DFT-PBEsol predicts that a Hg_In center (next to 1 As and 5 Sb) in monoclinic As3 In7 Sb4 (C2/m) (1/21 substitution) has a DOS within ~0.4 eV of EF of 0.496 states/eV per atom. AM05 predicts that rhombohedral Ba3 Ge1 O2 Sn1 Sr3 (R-3m) (remark: doubtful: the cell and its end members may not have kept one structure) has a mixing energy relative to Ba3Sr3Sn2O2 and Ba3Sr3Ge2O2 in the R-3m structure of 3.082 meV per atom. DFT-PBEsol predicts that InAl5PAs5 (Cm) (remark: doubtful) has an average electron effective mass of 0.31 m_0. rev-vdW-DF2 gives a sheet of WSnS4 (C2/m) (1 layer) a formation energy per atom of -0.36 eV/atom. DFT-PBEsol gives a Be_In center in cubic indium monotelluride (InTe) (Fm-3m) (1/16 substitution) a DOS within ~0.4 eV of EF of 0.410 states/eV per atom. In the lab, undoped PbSe0.5Te0.5 (alloy, Fm-3m) shows a band gap of 0.3 eV (300 K, optical gap). revM11 gives Sb substituting for Se in Pb2SeTe (R3m) (1 in 7) (remark: doubtful: the k-mesh, or the interpolation on it, may be too coarse) a calculated maximum gap around the Fermi energy of 3.273 eV and a calculated energy gap between occupied and unoccupied states of 3.273 eV. DFT-HSE06 gives ScHOSe (P21/m) an a-axis length of 5.438 Å, a b lattice parameter of 3.745 Å, a c-axis length of 6.164 Å, a ρ_calc of 4.077 g/cc, a mean NN distance of 1.697 Å and a mean Sc–neighbor distance (3 nearest neighbors) of 2.205 Å. DFT-PBEsol gives Cu substituting for Hf in HfSe3 (P21/m) (1 in 8) (remark: doubtful: it includes the strain energy of another functional's geometry) an energy of substitution of 5.15 eV. PBEsol+DMFT predicts that the monoclinic Co1 Ir8 Rh2(0 0 1) surface (C2/m) (11.6-Å-thick slab) has a largest paramagnetic-state d-shell local moment at long times of 0.580 μ_B, a max. instantaneous d moment of 1.605 μ_B and a mass enhancement m*/m of 1.187. BEEF-vdW gives the orthorhombic Al2 Co3 Ti1(0 1 0) surface (Cmmm) (12.2-Å-thick slab) (remark: doubtful: it includes the strain energy of another functional's geometry) a surface energy γ of 2.19 J/m². DFT-HSE06 predicts that Al3BNP3 (Cm) has an a-axis length of 11.67 Å, a b lattice parameter of 3.495 Å, a c-axis length of 6.163 Å, a ρ_calc of 2.657 g/cc, a mean NN distance of 1.980 Å and a β (conventional cell) of 98.95 °. DFT-HSE06 gives the orthorhombic Cu2 Zn3(0 1 0) surface (Fdd2) (9.2-Å-thick slab) a workfunction of 4.32 eV. optB88-vdW predicts that tetragonal O6 Pb1 Sn2 Sr1 (I-42m) has an average electron effective mass of 0.45 m_0. DFT-HSE06 gives a 2D form of Hf2 Pt1 S3 Se3 a calculated maximum gap around the Fermi energy of 1.713 eV and a calculated energy gap between occupied and unoccupied states of 1.713 eV. HISS predicts that the (001) surface of SnGe (P21) (15.1 Å film, hydrogen-capped) has a calculated energy band gap of 1.19 eV. PET-MAD-S 1.6 (machine-learned potential) predicts that the (100) surface of SrAg2SbAs (P4/nmm) (9.2 Å film) has a surface energy γ of 0.62 J/m².